{"formula": "Al₃In₂P₂As₃", "sg": "Imm2", "case": "(100)-oriented surface, thickness t = 8.1 Å", "xc": "r2SCAN+D4", "CBM depth below vacuum [eV]": 4.0}
{"formula": "Hg3ZrS2Cl6", "sg": "P21/c", "case": "Ga substituting for Hg (site 1 of 2), 1 in 6", "xc": "PBEsol", "remark": "doubtful: a missing or small moment may come from starting with too little spin, or none", "calculated widest DOS gap near the Fermi level EF [eV]": 1.711, "calculated energy of the lowest unoccupied state relative to the highest occupied state [eV]": 0.000}
{"formula": "phosphorus", "sg": "P3̄m1", "case": "sheet, 1 monolayer", "xc": "HSEsol", "CBM depth below vacuum [eV]": 4.0}
{"formula": "TiMo₃N₄ (titanium molybdenum nitride)", "sg": "P6₃/mmc", "case": "S dopant on a N site (next to 6 Mo), 1/16 substitution", "xc": "r2SCAN", "D(E) averaged from about 0.4 eV below to about 0.4 eV above EF [states/eV per atom]": 0.496}
{"formula": "CdAg₂SiS₄", "sg": "Pmn2₁", "case": "Zn dopant on an Ag site, 1/8 substitution", "measured": "undoped CdAg2SiS4 (Pmn21): band gap 2.56 eV (powder, diffuse reflectance)", "xc": "HSE06", "calculated widest DOS gap near the Fermi level EF [eV]": 1.987, "calculated energy of the lowest unoccupied state relative to the highest occupied state [eV]": 0.000}
{"formula": "Y-Au-Ga-Al compound Y₂Au₃Ga₄Al", "sg": "C222", "case": "Li dopant on a Ga site (site 3 of 3), 1/12 substitution", "xc": "vdW-DF-C09", "remark": "doubtful: it includes the strain energy of another functional's geometry", "substitution energy [eV]": 0.6}
{"formula": "Rb₂KTa₃O₉ (rubidium potassium tantalum oxide)", "sg": "P3m1", "xc": "SOGGA11-X", "calculated band gap [eV]": 5.7}
{"formula": "TaW", "sg": "P-1", "case": "neutral W vacancy (site 4 of 4), 32-atom cell", "xc": "vdW-DF", "D(E) averaged from about 0.4 eV below to about 0.4 eV above EF [states/eV per atom]": 0.818}